First-principles data

| Compound | Space group | System | Theory | Result | experiment |
|---|---|---|---|---|---|
| tetragonal VTaC2 | P4/mmm | Zr substitutional on Ta, 1 of 8 replaced | r2SCAN | length of lattice vector a 3.080 Å; lattice constant c 4.338 Å; average distance from the dopant site to its 6 nearest neighbors 2.213 Å; volume change per atom 1.116 % | - |
| Li2MgPb | P63/mmc | - | r2SCAN | length of lattice vector a 4.862 Å; lattice constant c 8.708 Å | - |
| cubic lithium antimonide (Li3Sb) | Fm-3m | - | PBEsol | length of lattice vector a 6.492 Å | a = 6.594 Å (powder X-ray diffraction) |
| rhombohedral Pb2TiSnO6 | R3m | - | PBE | length of lattice vector a 5.742 Å; lattice constant c 14.20 Å; theoretical density 8.316 g/cc; mean nearest-neighbour distance 2.088 Å; Pb–neighbour distance averaged over the 3 closest atoms 2.523 Å | - |
| trigonal NbWSSe3 | P3m1 | - | PBE+D3(BJ) | length of lattice vector a 3.318 Å; lattice constant c 12.46 Å | - |
| monoclinic ordered Sn0.25Ge0.25Si0.5O2 | C2 | - | PBE | length of lattice vector a 7.288 Å; unit-cell edge length b 7.268 Å; lattice constant c 7.358 Å; theoretical density 3.199 g/cc; mean nearest-neighbour distance 1.674 Å; Ge–neighbour distance averaged over the 4 closest atoms 1.755 Å | - |
| RuCuAl4 | P4/mmm | Zn substituting for Al, 3.12% Zn | r2SCAN | length of lattice vector a 4.272 Å; lattice constant c 5.403 Å; average distance from the dopant site to its 10 nearest neighbors 2.755 Å; volume change per atom -0.114 % | - |
| monoclinic CsGaTe2 | C2/c | - | PBEsol | length of lattice vector a 11.83 Å; unit-cell edge length b 11.83 Å; lattice constant c 17.85 Å | - |
| LaH2 | - | (111) film, about 10 Å thick | PBEsol | length of lattice vector a 3.956 Å; out-of-plane distance between the outermost atoms 8.002 Å | - |
| tetragonal LuNiBi | I-4m2 | -1% biaxial strain in the (001) plane | PBEsol | length of lattice vector a 4.413 Å; lattice constant c 6.347 Å | - |
| cinnabar-type cadmium telluride | P3_221 | - | PBE | length of lattice vector a 4.618 Å; lattice constant c 10.48 Å; theoretical density 6.177 g/cc; mean nearest-neighbour distance 2.892 Å; shortest interatomic distance d_min 2.892 Å | CdTe (F-43m): density = 5.849 g/cm³ |
| tetragonal ordered ZnSe0.5Te0.5 | P-4m2 | - | r2SCAN | length of lattice vector a 4.173 Å; lattice constant c 5.876 Å; theoretical density 5.474 g/cc; mean nearest-neighbour distance 2.522 Å; Te–neighbour distance averaged over the 4 closest atoms 2.615 Å | - |
| rhombohedral ordered Ga0.8Al0.2As0.4Sb0.6 | R3m | - | PBEsol | length of lattice vector a 4.208 Å; lattice constant c 51.61 Å | - |
| orthorhombic Mn2Fe3 | Fmmm | - | PBEsol | length of lattice vector a 2.759 Å; unit-cell edge length b 3.908 Å; lattice constant c 19.87 Å; theoretical density 8.602 g/cc; mean nearest-neighbour distance 2.392 Å; shortest interatomic distance d_min 2.392 Å | - |
| hexagonal-diamond germanium | P6_3/mmc | - | PBE | length of lattice vector a 4.063 Å; lattice constant c 6.697 Å; theoretical density 5.038 g/cc; mean nearest-neighbour distance 2.492 Å; minimum interatomic distance excluding H atoms 2.492 Å | Ge (P63/mmc): a = 3.986, c = 6.577 Å (nanostructure, synchrotron X-ray diffraction); Ge (diamond cubic, Fd-3m): density = 5.323 g/cm³ (293 K) |
| BiSb3Se2Te4 | R3m | - | PBE+D3(BJ) | length of lattice vector a 4.217 Å; lattice constant c 58.69 Å | - |
| rutile germanium oxide | - | In substitutional on Ge, 6.25% In doping | PBEsol | length of lattice vector a 4.461 Å; lattice constant c 2.912 Å; average distance from the dopant site to its 6 nearest neighbors 2.076 Å; volume change per atom 2.442 % | - |
| H-phase Ti2AlC | - | - | PBEsol | length of lattice vector a 3.039 Å; lattice constant c 13.64 Å | a = 3.04, c = 13.6 Å (MAX phase) |
| monoclinic ordered Si0.5Ge2.5N4 | Pm | Sb substitutional on Ge (site 2 of 5), 20% Sb doping | r2SCAN | length of lattice vector a 7.907 Å; unit-cell edge length b 3.099 Å; lattice constant c 7.951 Å; average distance from the dopant site to its 4 nearest neighbors 2.068 Å; volume change per atom 3.485 % | - |
| trigonal In6As5Sb | P3m1 | Cd substitutional on In (site 2 of 6), 5.56% Cd doping | r2SCAN | length of lattice vector a 4.348 Å; lattice constant c 21.59 Å; average distance from the dopant site to its 4 nearest neighbors 2.654 Å; volume change per atom -0.514 % | - |
| rhombohedral ordered In0.8Ga0.2Sb | R3m | Te substitutional on Sb (site 3 of 5), 5% Te doping | r2SCAN | length of lattice vector a 4.592 Å; lattice constant c 56.34 Å; average distance from the dopant site to its 4 nearest neighbors 2.946 Å; volume change per atom 0.957 % | - |
| orthorhombic CaMgF4 | Cmmm | - | PBE | length of lattice vector a 6.981 Å; unit-cell edge length b 7.133 Å; lattice constant c 3.329 Å; theoretical density 2.812 g/cc; mean nearest-neighbour distance 2.066 Å; shortest interatomic distance d_min 1.984 Å | - |
| monoclinic TaSnS3Se | Pm | - | r2SCAN+D3(BJ) | length of lattice vector a 5.898 Å; unit-cell edge length b 3.586 Å; lattice constant c 6.512 Å; theoretical density 5.725 g/cc; mean nearest-neighbour distance 2.490 Å; lattice angle β of the conventional cell 90.29 degrees | - |
| tetragonal PbSn4Se5 | I4/mmm | Ga substitutional on Sn (site 1 of 2), 12.5% Ga doping | PBEsol | length of lattice vector a 4.209 Å; lattice constant c 29.67 Å; average distance from the dopant site to its 6 nearest neighbors 2.962 Å; volume change per atom -1.583 % | - |
| Pt4SSe7 | - | sheet | PBE | length of lattice vector a 6.452 Å; unit-cell edge length b 7.450 Å; out-of-plane distance between the outermost atoms 2.655 Å | - |
| monoclinic ordered Ta0.5Nb0.5P | Cm | Ge substitutional on P (site 1 of 6), 8.33% Ge doping | PBEsol | length of lattice vector a 15.09 Å; unit-cell edge length b 3.317 Å; lattice constant c 10.03 Å; average distance from the dopant site to its 6 nearest neighbors 2.579 Å; volume change per atom 0.885 % | - |
| TiSeTe | - | I substitutional on Te in a sheet, 1 of 12 replaced | PBE | length of lattice vector a 3.667 Å; out-of-plane distance between the outermost atoms 3.284 Å; average distance from the dopant site to its 3 nearest neighbors 2.893 Å; ΔA_atom/A_atom 0.589 % | - |
| hexagonal lithium phosphide | - | Zn substitutional on Li (9-fold site), doped at 1 in 54, biaxially strained by +2% in the (0001) plane | PBEsol | length of lattice vector a 4.314 Å; lattice constant c 7.490 Å; average distance from the dopant site to its 9 nearest neighbors 2.674 Å; volume change per atom -0.088 % | - |
| orthorhombic NaH2AlCO5 | Imma | N substitutional on O (site 2 of 3), 1 of 20 replaced | PBEsol | length of lattice vector a 5.616 Å; unit-cell edge length b 6.801 Å; lattice constant c 10.25 Å; mean separation between the doped site and its nearest neighbour (NN) 1.302 Å; volume change per atom 0.696 % | - |
| monoclinic Fe3Co4Ni5 | Pm | Au substitutional on Ni (site 5 of 5), 20% Au doping | PBEsol | length of lattice vector a 5.036 Å; unit-cell edge length b 3.532 Å; lattice constant c 7.914 Å; average distance from the dopant site to its 12 nearest neighbors 2.566 Å; volume change per atom 5.706 % | - |
| cubic yttrium antimonide (YSb) | F-43m | La substitutional on Y, 1 of 16 replaced | r2SCAN | length of lattice vector a 6.960 Å; average distance from the dopant site to its 4 nearest neighbors 3.145 Å; volume change per atom 0.866 % | - |
| NbSSe | Pm | Bi substituting for Nb (next to 2 S and 4 Se), 25% Bi | r2SCAN+D3(BJ) | length of lattice vector a 6.143 Å; unit-cell edge length b 3.533 Å; lattice constant c 6.622 Å; average distance from the dopant site to its 6 nearest neighbors 2.798 Å; volume change per atom 8.423 % | - |